## Ba2 Cu1 O6 Te1 [C2/m]
HSE results
average volume per atom: 14.2 Å3/atom
experiment: Ba2 Cu1 O6 Te1 (I4/m): volume 13.50 Å³/atom (diffraction)

## C15 HfZn2 [Fd-3m]
revPBE+D3 results
net magnetization: 0.27 μ_B/atom